Formula; Symmetry; Case; Functional; Remark; Result; observed
ZnSeO3; #61; -; DFT (PBEsol); -; hole eff. mass (directional harmonic avg.) 2.671 m0; -
Ba2MgIrO6; #225; at 5 GPa; PET-OMat-S (machine-learned potential); not the ground state; V/N 13 Å^3/atom; -
rhombohedral KNbO3; #160; +2% biaxial strain in the (0001) plane; DFT (PBEsol); -; V/N 13 Å^3/atom; unstrained KNbO3 (P4mm): volume = 12.98 Å³/atom (diffraction)
ordered Sn0.5Si0.5O2; #4; +2% biaxial strain in the (001) plane; DFT (PBE); -; "strain energy 1.520 meV/atom; mean in-plane stress σ_∥ (positive = tensile) 0.635 GPa"; -
CsSe2O6; #227; -; PBE+D3; -; DOS near E_F (about ±0.4 eV) 0.072 states/eV per atom; -
ordered HgS0.5Se0.5; #166; on the lattice of Cd2SSe; DFT (PBEsol); -; "DOS near E_F (about ±0.2 eV) 0.469 states/eV per atom; avg. Fermi velocity v_F 5.807 10⁵ m/s"; -
In3Al2NP4; #160; -; PET-OMAD-S (machine-learned potential); without LO-TO splitting; top zone-centre optical mode 684 1/cm; -
NdAlGe; #109; -1.2% biaxial strain in the (001) plane; DFT-LDA; -; V/N 21 Å^3/atom; -
MoSi3C4; #156; -; PET-MAD-S 1.6 (machine-learned potential); -; lowest zone-center optical phonon frequency (negative if imaginary) 118.8 1/cm; -
NbReS2Se2; #156; -; rev-vdW-DF2; -; "DOS near E_F (about ±0.2 eV) 0.787 states/eV per atom; highest spin moment of any atom 0.000 μ_B"; -
Ge3Si7; Imm2; +1.6% biaxial strain in the (001) plane; PET-MAD-S 1.6 (machine-learned potential); -; "strain energy 4.541 meV/atom; mean in-plane stress σ_∥ (positive = tensile) 2.136 GPa"; -
AuIn; P4/mmm; -; DFT (PBEsol); -; DOS near E_F (about ±0.2 eV) 0.421 states/eV per atom; -
B1 ZrN; -; -; SCAN; -; "DOS near E_F (about ±0.2 eV) 0.315 states/eV per atom; avg. Fermi velocity v_F 10.71 10⁵ m/s"; -
ordered TlTa0.5Nb0.5O3; #123; -; MACE-MPA-0+D3(BJ) (machine-learned potential); -; lowest zone-center optical phonon frequency (negative if imaginary) -199.0 1/cm; -
CrTiN2; P4/mmm; -; PW91; -; calculated band-gap energy 0.0 eV; -
ordered Mg0.25Cd0.5Zn0.25S; #156; P3m1 order with 10% unlike pairs; DFT (PBEsol); -; E − E(P3m1 order, 40% unlike pairs) 0.292 meV/atom; -
InGaCuO4; #160; -2% uniaxial strain along [0001]; DFT (PBEsol); -; "a-axis length 3.407 Å; c lattice constant 24.07 Å; D_calc 6.425 g/cm^3; mean nearest-neighbour distance 1.958 Å; minimum distance from In to its nearest neighbors 2.174 Å; maximum first-shell bond length around indium 2.245 Å"; -
IrRuGeSi; #31; -; DFT (PBE); -; V/N 15 Å^3/atom; -
TaSnSi8C10; #160; -; PET-MAD-S 1.6 (machine-learned potential); -; E_f -0.1 eV per atom; -
Fe2PCl; -; ultrathin sheet; DFT (PBEsol); doubtful; work function Φ 5.5 eV; -
Ni5Zn2Al3; #123; +2% biaxial strain in the (100) plane; DFT (PBE); -; V/N 12 Å^3/atom; -
Sb4Ga3As7; R3m; -; DFT (PBE); -; DOS near E_F (about ±0.4 eV) 0.280 states/eV per atom; -
LiSbTe2; #166; -; PET-MAD-S 1.6 (machine-learned potential); -; V/N 28 Å^3/atom; -
Sr5Rh12Co2C10; #69; -; DFT (PBE); -; V/N 13 Å^3/atom; -
Hf3VCN3; #38; +4.5% shear strain between [010] and [001]; DFT-LDA; -; "DOS near E_F (about ±0.2 eV) 0.428 states/eV per atom; DOS spin polarization near E_F 2.85 %; highest spin moment of any atom 0.162 μ_B"; -
HgBr2; #137; -3% biaxial strain in the (001) plane, other dimensions held; HSE06@PBE; -; calculated band-gap energy 2.3 eV; unstrained HgBr2 (Cmc21): band gap = 3.6 eV (diffuse reflectance)
TiNb2MoCo8; #115; +2% biaxial strain in the (100) plane; DFT (PBE); -; V/N 13 Å^3/atom; -
SnSi6C7; I-4m2; -2% biaxial strain in the (001) plane; DFT (PBE); -; electron effective mass 0.30 m0; -
CuAu-ordered GaAlAs2; P-4m2; +1% uniaxial strain along [001]; GFN1-xTB (tight binding); -; "strain energy 0.368 meV/atom; σ_uniaxial (tensile > 0) 0.537 GPa"; -
ordered Ga0.375Al0.625N; #8; -; DFT (PBEsol); -; V/N 11 Å^3/atom; -
Fe2PtNi9; #123; -; DFT (PBE); -; E_f -0.1 eV per atom; -
Ni3Sn4; #12; -2% biaxial strain in the (100) plane; DFT (PBEsol); -; "a-axis length 12.31 Å; unit-cell parameter b 3.953 Å; c lattice constant 5.084 Å; D_calc 9.014 g/cm^3; mean nearest-neighbour distance 2.545 Å; minimum distance from Ni to its nearest neighbors 2.508 Å"; "Ni3Sn4 (C2/m): a = 12.214, b = 4.06, c = 5.219 Å (diffraction, on the paper's own axes); unstrained Ni3Sn4 (C2/m): density = 8.65 g/cm³ (298 K)"